Q: What does PET-MAD-S 1.6 (machine-learned potential) give for Sn13C (I-4m2)?
A: The cell volume per atom is 32.1 Å³/atom.

Task: estimate the DFT (r2SCAN) result for ordered CdTe<sub>0.75</sub>Se<sub>0.25</sub> (No. 215) (-1.6% (001) biaxial strain).
Answer: cell volume per atom 33.2 Å³/atom

Q: What does DFT-PBEsol give for SnCd<sub>3</sub>SeTe<sub>3</sub> (No. 38)?
A: The cell volume per atom is 31.6 Å³/atom.

Q: What does SevenNet-0 (machine-learned potential) give for LaCdPS (No. 166)?
A: The cell volume per atom is 25.0 Å³/atom.

Task: estimate the PET-MAD-S 1.6 (machine-learned potential) result for LaGe (No. 216).
Answer: cell volume per atom 40.4 Å³/atom
Measurements on LaGe (Cmcm) find a volume of 26.46 Å³/atom (diffraction).

Q: What does HSE06+D3 give for Be<sub>2</sub>F<sub>3</sub>I (No. 8) (uniaxial strain ∥ [010]: +1.5%)?
A: The cell volume per atom is 20.3 Å³/atom.

Q: What does PET-OMAD-S (machine-learned potential) give for Ca<sub>3</sub>YTe<sub>4</sub> (No. 65)?
A: The cell volume per atom is 30.1 Å³/atom.

Q: What does MACE-MPA-0 (machine-learned potential) give for Fe<sub>4</sub>As<sub>3</sub>PSe<sub>4</sub> (No. 1) (P1-ordered, unlike-pair fraction 50%)?
A: The cell volume per atom is 15.4 Å³/atom.

Q: What does hybrid DFT (HSE06) give for Ti<sub>4</sub>CoAg<sub>8</sub>Al<sub>3</sub> (No. 123) (under an applied pressure of 8 GPa)?
A: The cell volume per atom is 15.7 Å³/atom.

Task: estimate the DFT (r2SCAN) result for Fe<sub>2</sub>Ir<sub>2</sub>Pd<sub>3</sub> (No. 160) (remark: doubtful).
Answer: cell volume per atom 14.1 Å³/atom

Q: What does DFT (r2SCAN) give for AgIn<sub>5</sub> (No. 123)?
A: The cell volume per atom is 24.4 Å³/atom.

Q: What does DFT-PBEsol give for ordered InP<sub>0.5</sub>As<sub>0.5</sub> (No. 115)?
A: The cell volume per atom is 26.8 Å³/atom.

Q: What does BEEF-vdW give for CO<sub>2</sub>-III (No. 64) (under an applied pressure of 6 GPa)?
A: The cell volume per atom is 12.0 Å³/atom.
When CO2 (Pa-3) at ambient pressure is measured, the volume is 14.82 Å³/atom (150 K, diffraction).

Task: estimate the DFT-PBEsol result for γ′-TiCo<sub>3</sub> (uniaxial strain ∥ [111]: +1.6%).
Answer: cell volume per atom 11.3 Å³/atom
Experimentally, unstrained TiCo3 (Pm-3m) has a volume of 11.80 Å³/atom (diffraction).

Q: What does DFT (r2SCAN) give for GaB<sub>5</sub>P<sub>6</sub> (No. 156) (+1.5% (10-10) biaxial strain)?
A: The cell volume per atom is 13.2 Å³/atom.

Task: estimate the hybrid DFT (HSE06) result for Pt<sub>5</sub>PbP (No. 123) (-1.2% (110) biaxial strain).
Answer: cell volume per atom 16.0 Å³/atom

Task: estimate the SevenNet-l3i5 (machine-learned potential) result for TiPd7 (Fm-3m) (at 3 GPa).
Answer: cell volume per atom 15.1 Å³/atom

Q: What does DFT-PBEsol give for YMoN<sub>2</sub> (No. 166)?
A: The cell volume per atom is 11.5 Å³/atom.

Q: What does DFT-PBEsol give for BiSb<sub>6</sub>As (No. 160)?
A: The cell volume per atom is 29.7 Å³/atom.

Task: estimate the MACE-MPA-0 (machine-learned potential) result for ScAlTa<sub>2</sub>O<sub>8</sub> (No. 3).
Answer: cell volume per atom 11.2 Å³/atom

Q: What does CHGNet 0.3.0+D3(BJ) (machine-learned potential) give for SeO<sub>2</sub> (No. 26) (remark: doubtful: it relaxed to a cell whose proportions differ from the given one's by over 8%)?
A: The cell volume per atom is 13.6 Å³/atom.
Measurements on SeO2 (P42/mbc) find a volume of 14.65 Å³/atom (173 K, diffraction).

Q: What does DFT (r2SCAN) give for Ga<sub>4</sub>Al<sub>4</sub>Sb<sub>5</sub>As<sub>3</sub> (No. 156) (-2.25% (11-20) biaxial strain)?
A: The cell volume per atom is 25.9 Å³/atom.

Q: What does DFT-PBEsol give for Li<sub>2</sub>TaBiO<sub>6</sub> (No. 146)?
A: The cell volume per atom is 11.0 Å³/atom.

Q: What does r2SCAN+D3(BJ) give for Sr₂MoCdO₆ (Fm3̄m)?
A: The cell volume per atom is 13.7 Å³/atom.

Q: What does hybrid DFT (HSE06) give for Sc<sub>2</sub>TeN (No. 123)?
A: The cell volume per atom is 18.8 Å³/atom.

Q: What does DFT (r2SCAN) give for AgOF (No. 12)?
A: The cell volume per atom is 14.3 Å³/atom.

Q: What does MACE-MPA-0 (machine-learned potential) give for ZrNi5Ag2 (I4/mmm)?
A: The cell volume per atom is 13.8 Å³/atom.

Q: What does r2SCAN+D3(BJ) give for C<sub>3</sub>H<sub>5</sub>ClN<sub>2</sub>O (No. 14)?
A: The cell volume per atom is 10.2 Å³/atom.
Experiment gives it a volume of 10.48 Å³/atom (173 K, diffraction).

Q: What does DFT-PBEsol give for BaTiSe<sub>3</sub> (No. 194) (uniaxial strain ∥ [0001]: -1%)?
A: The cell volume per atom is 24.5 Å³/atom.

Task: estimate the SevenNet-0 (machine-learned potential) result for Ca<sub>2</sub>In<sub>3</sub>GaB<sub>4</sub>O<sub>14</sub> (No. 146).
Answer: cell volume per atom 15.9 Å³/atom

Q: What does DFT-PBEsol give for Ti<sub>4</sub>NbN<sub>5</sub> (No. 139)?
A: The cell volume per atom is 9.6 Å³/atom.

Q: What does DFT-PBEsol give for Sc<sub>4</sub>Ni<sub>6</sub>SiGe (No. 164) (uniaxial strain ∥ [11-20]: -0.8%)?
A: The cell volume per atom is 13.6 Å³/atom.